Simulation summary

Formula	Symmetry	System	Theory	Remark	Result	expt.
PtSiSb(001) surface	#61	-	HSE06, as a correction to r2SCAN+rVV10	-	IP (HSE06, most stable facet) 5.13 eV; HSE06 electron affinity 4.74 eV	-
HgGa4As4S	#8	-	r2SCAN+rVV10	-	formation energy from the elements -0.41 eV/atom	-
ScTaN2	#194	-	HSE06	-	formation energy from the elements -1.79 eV/atom	-
Y6MoO12	#148	Zr_Mo center	the study of a defect (r2SCAN, against HSE06's band edges, with one trapped carrier's self-interaction removed)	-	energy of formation of the defect with the Fermi energy at the gap centre, in the growth limit that favours it 0.96 eV; ΔH_f of the defect at E_F = E_VBM + E_g/2 on its energetically preferred site, in its most favorable growth limit 0.96 eV	-
Mg15NiS16	Im-3m	(310) surface	r²SCAN	-	surface energy 0.69 J/m2	-
Pd4Au3Zn(114) surface	#139	-	RPBE	on (114), next to Pd	dissociation barrier of adsorbed H2S (RPBE) 0.28 eV; E_TS for H2S dissociation in RPBE -0.083 eV; RPBE energy of H2S fragments coadsorbed on neighboring sites -0.76 eV	-
Hf2Zr2Co2In5	P2/m	-	r²SCAN	-	shear modulus G 63 GPa; Young modulus 156 GPa	-
CaFe2O4-type BaLa2O4	-	-	r²SCAN	-	formation energy from the elements -3.44 eV/atom	-
monoclinic thulium(III) carbodiimide	-	-	r²SCAN	-	formation energy from the elements -0.96 eV/atom	-
YAu3Ga	Pnma	-	r²SCAN	-	calculated density 12.78 g cm⁻³; energy above the convex hull of competing phases 21 meV atom⁻¹; cohesive energy E_c 4.06 eV/atom; D(E_F) 0.38 per eV per atom	-
BaBi2Ta2O9	Cmc21	-	r²SCAN	-	atomic volume 14.3 Å³ per atom	BaBi2Ta2O9 (I4/mmm): volume 14.09 Å³/atom (diffraction)
Ti8AlC4	#87	-	r²SCAN	-	bulk modulus B_0 154 GPa	-